We ran DFT-LDA on TaVO4 (space group P-421m) and found that its DOS within ~0.4 eV of EF is 0.392 states/eV per atom, its spin polarisation of the electronic states near the Fermi level is 76.77 % and its maximum local spin moment is 1.621 Bohr magnetons.

We ran HSE06@PBE on Bi2WO6 (space group Aea2) and found that its computed energy band gap is 3.38 eV.

When Mg2Pd3O8 (space group P63mc) is calculated with DFT (PBEsol) (remark: without LO-TO splitting), the highest phonon wavenumber at q = 0 (without LO–TO splitting) is 664 cm⁻¹.

We ran CHGNet 0.3.0 (machine-learned potential) on Cu (space group Fm-3m) and found that its longitudinal sound speed in the polycrystalline material is 4.881 km s⁻¹, its transverse wave speed cT in a polycrystalline solid is 1.868 km s⁻¹ and its elastic-constant Debye temperature TD is 276.8 K. In experiments on it, the longitudinal speed of sound is 4.66 km/s (ultrasonic), the transverse speed of sound is 2.26 km/s (polycrystal, 293 K) and the Debye temperature is 344 K (calorimetric, limit T to 0 K).

We ran DFT (PBEsol) on In2HfGeO7 (space group Cm) and found that its enthalpy of formation is -2.17 eV atom⁻¹.

We ran PET-OMat-S (machine-learned potential) on GeSi2N4 (space group Pm) (under biaxial strain of -2% in the (100) plane) and found that its average volume per atom is 11.0 Å³/atom.

We ran PBE+U on Zn3Fe4O6F6 (space group I-42m) and found that its enthalpy of formation is -1.76 eV atom⁻¹.

When hexagonal CsMgCl3 (space group P63/mmc) (under biaxial strain of +1% in the (0001) plane) is calculated with PBE0@PBE, the computed energy band gap is 7.15 eV. As measured, unstrained CsMgCl3 (P63/mmc) has a band gap of 8.5 eV.

We ran DFT (PBEsol) on Ni8CN (space group P4/mmm) (AFM stacking of FM (100) layers) and found that its DOS within ~0.2 eV of EF is 1.555 states/eV per atom, its spin polarisation of the electronic states near the Fermi level is -48.97 % and its maximum local spin moment is 0.685 Bohr magnetons.

We ran PET-MAD-S 1.6 (machine-learned potential) on Y2O3 (space group R-3c) (in the In2O3 lattice) and found that its lowest q = 0 optical phonon frequency ν_opt (minus sign if imaginary) is 171.1 cm⁻¹.

We ran SevenNet-0 (machine-learned potential) on LiGaSSe (space group I212121) and found that its enthalpy of formation is -0.97 eV atom⁻¹.

When GeSi8C (space group Imm2) is calculated with PET-OMAD-S (machine-learned potential) (remark: without LO-TO splitting), the highest phonon wavenumber at q = 0 (without LO–TO splitting) is 570 cm⁻¹.

When B-Nb2O5 is calculated with PBE+D2 (remark: doubtful: it includes the strain energy of another functional's geometry), the enthalpy of formation is -2.70 eV atom⁻¹. As measured, Nb2O5 (phase not stated) has a formation enthalpy of -462.96 kcal/mol (298 K).

We ran HSE06 hybrid DFT on Bi4S3Te3 (space group R3m) and found that its computed lowest direct bandgap is 0.541 eV. As measured, Bi2Te1.5S1.5 (alloy, R-3m) has a band gap of 0.2 eV (ARPES at 10-80 K).

We ran HSE06@PBE on trigonal Se (space group P3221) (-2.25% uniaxial strain along [11-20], other dimensions held) and found that its computed energy band gap is 1.46 eV. When unstrained Se (P3121) is measured, the band gap is 1.74 eV.

When SrZrPd2Bi2 (space group R3m) is calculated with PET-OMat-S (machine-learned potential), the lowest q = 0 optical phonon frequency ν_opt (minus sign if imaginary) is 49.91 cm⁻¹.